Computed values

## Cs2NaVF6 (R-3m)
r²SCAN+U results
G-modulus: 18 GPa
Young's modulus E: 48 GPa

## SrB8O7N4 (C2)
DFT (r2SCAN) results
G-modulus: 45 GPa
Young's modulus E: 115 GPa

## NaOH (I4/m)
DFT (PBE) results
G-modulus: 13.4 GPa
Young's modulus E: 32 GPa

## orthorhombic AsCoSc (Pnma, No. 62), non-spin-polarized
DFT (r2SCAN) results
G-modulus: 83 GPa
Young's modulus E: 211 GPa

## monoclinic B3LaO6 (P21, No. 4)
DFT (PBE) results
G-modulus: 99 GPa
Young's modulus E: 240 GPa

## cubic Cs2O6PbTe (Fm-3m, No. 225)
r²SCAN+rVV10 results
G-modulus: 53 GPa
Young's modulus E: 132 GPa

## hexagonal BBeCo3Sc (P6/mmm, No. 191), non-spin-polarized
DFT (r2SCAN) results
G-modulus: 92 GPa
Young's modulus E: 238 GPa

## tetragonal AgRh2Zr6 (I4/mcm, No. 140)
DFT (r2SCAN) results
G-modulus: 12 GPa
Young's modulus E: 36 GPa

## monoclinic PbRbS2Tl (P21/m, No. 11)
r²SCAN+rVV10 results
G-modulus: 10.4 GPa
Young's modulus E: 27.1 GPa

## hexagonal AsPdY (P63mc, No. 186)
DFT (r2SCAN) results
G-modulus: 42 GPa
Young's modulus E: 111 GPa

## CSTi2 MAX phase
DFT (PBE) results
G-modulus: 133 GPa
Young's modulus E: 321 GPa
experiment: shear modulus 125 GPa (hexagonal 211 MAX phase, ceramic, 300 K, ultrasonic echo-pulse), Young's modulus 290 GPa (hexagonal 211 MAX phase, ceramic, 300 K, ultrasonic echo-pulse)

## Th7C5 (Immm)
DFT (r2SCAN) results
G-modulus: 34 GPa
Young's modulus E: 89 GPa

## tetragonal Be2Cs2MgSe4 (P42/mcm, No. 132)
r²SCAN+rVV10 results
G-modulus: 24.1 GPa
Young's modulus E: 58.7 GPa

## W3MoSi8 (C222)
DFT (r2SCAN) results
G-modulus: 132.4 GPa
Young's modulus E: 334 GPa

## cubic AlLiNi2 (Fm-3m, No. 225)
DFT (r2SCAN) results
G-modulus: 62 GPa
Young's modulus E: 161 GPa

## rhombohedral Ba2BrN (R-3m, No. 166)
r²SCAN+rVV10 results
G-modulus: 20 GPa
Young's modulus E: 52 GPa

## tetragonal Au7Ga3Ni2 (P4/mmm, No. 123)
DFT (r2SCAN) results
G-modulus: 22 GPa
Young's modulus E: 63 GPa

## tetragonal Ba2Bi2Ca2O (I4/mmm, No. 139)
r²SCAN+rVV10 results
G-modulus: 28 GPa
Young's modulus E: 68 GPa

## rhombohedral NaO2Tl (R-3m, No. 166)
r²SCAN+rVV10 results
G-modulus: 46 GPa
Young's modulus E: 119 GPa

## monoclinic Fe4P3Si (Pm, No. 6)
DFT (r2SCAN) results
G-modulus: 137 GPa
Young's modulus E: 327 GPa

## chalcopyrite As2CdSi
r²SCAN+rVV10 results
G-modulus: 34 GPa
Young's modulus E: 89 GPa

## tetragonal F2LiO2Ta (P4/nmm, No. 129)
r²SCAN+rVV10 results
G-modulus: 65 GPa
Young's modulus E: 154 GPa

## ullmannite-type IrSbSe
DFT (r2SCAN) results
G-modulus: 90 GPa
Young's modulus E: 223 GPa

## RbLiHfTe3 (P21/m)
r²SCAN+rVV10 results
G-modulus: 14 GPa
Young's modulus E: 36 GPa

## ScTiCo2 (Fm-3m)
DFT (r2SCAN) results
G-modulus: 77 GPa
Young's modulus E: 193 GPa

## K2NaAlF6 (Fm-3m)
DFT (PBE) results
G-modulus: 26.6 GPa
Young's modulus E: 66 GPa

## hexagonal AsIrMn (P-62m, No. 189)
r²SCAN+rVV10 results
G-modulus: 53.9 GPa
Young's modulus E: 147 GPa

## cubic AgLa2Mg (Fm-3m, No. 225)
DFT (r2SCAN) results
G-modulus: 13 GPa
Young's modulus E: 36 GPa

## rhombohedral F6MgPb (R3, No. 146)
r²SCAN+rVV10 results
G-modulus: 10 GPa
Young's modulus E: 27 GPa

## hexagonal Au3Cu2K (P6/mmm, No. 191)
DFT (r2SCAN) results
G-modulus: 32 GPa
Young's modulus E: 85 GPa

## tetragonal InPd2Zr2 (P4/mbm, No. 127)
DFT (r2SCAN) results
G-modulus: 51.4 GPa
Young's modulus E: 137 GPa

## orthorhombic Al2BaO4 (Imm2, No. 44)
DFT (r2SCAN) results
G-modulus: 49.7 GPa
Young's modulus E: 125 GPa